How well do first-principles methods describe C6H18B10O2 (P-1)?

Volume
- calculated, r2SCAN+rVV10: 8.45 Å³/atom
- expt.: 9.27 Å³/atom (293 K, diffraction)